DFT results

1. Hf3ZrO8 (P-43m): revPBE volume 11.4 Å³/atom
2. hexagonal Eu-Mo-Re compound Eu2Mo3Re (P6_3/mmc): PBE+U energy of formation 0.59 eV/atom
3. monoclinic HfSnSi2O8 (P2), (010)-plane biaxial strain: +1%: r2SCAN mean electron mass 0.48 m_e
4. olivine LiFePO4, ε = +1.5% along [100], all other strain components zero: PBEsol (remark: not the ground state) net moment 0.57 μB/atom; vs experiment: unstrained LiFePO4 (orthorhombic olivine, Pnma): saturation moment per atom 0.6286 μB (single crystal, in a saturating field, 5 K, pulsed-field magnetization)
5. monoclinic Hf2Ta3WC6 (hafnium tantalum tungsten carbide) (C2), +2% uniaxial strain parallel to [100]: SevenNet-l3i5 (machine-learned potential) volume 11.6 Å³/atom
6. tetragonal HfZr2NbO8 (hafnium zirconium niobium oxide) (P-4m2): PBEsol (remark: doubtful) density of states within about 0.4 eV of the Fermi level 0.253 states/eV per atom
7. zinc-blende AlP (F-43m): PW91 volume 21.2 Å³/atom
8. GaTe (gallium telluride), ultrathin sheet: LDA mean in-plane Young's modulus of the sheet 63.97 N/m
9. monoclinic MnGaSe2I (P2/m), lattice parameters set to MnGaSe2Br values: PBEsol net moment 0.85 μB/atom
10. SnSiGe2 (Pmm2), -1% biaxial strain in the (010) plane: r2SCAN energy relative to the unstrained cell 2.642 meV/atom, mean in-plane stress, positive in tension -1.574 GPa
11. tetragonal LaOF (P4/nmm), -3.6% uniaxial strain parallel to [110]: PBEsol (remark: without LO-TO splitting) top optical phonon 496 cm-1
12. trigonal Ti3CN2 (P-3m1), (0001) in-plane biaxial strain of +1.5%, no out-of-plane cell relaxation: LDA calculated band gap 0.00 eV
13. half-Heusler ScAuSn (F-43m), -1.5% uniaxial strain parallel to [001]: PBEsol lowest optical phonon at the zone centre (negative if imaginary) 162.5 cm⁻¹
14. tetragonal YNi2Si2 (yttrium nickel silicide) (I4/mmm), (001)-plane biaxial strain: +2.25%: r2SCAN density of states within about 0.2 eV of the Fermi level 0.529 states/eV per atom
15. smithsonite (ZnCO3) (R-3c), +1.6% biaxial strain in the (0001) plane: PBEsol energy relative to the unstrained cell 4.190 meV/atom, mean in-plane stress, positive in tension 4.450 GPa
16. V2Al3C4 (P63/mmc): PBE net moment 0.00 μB/atom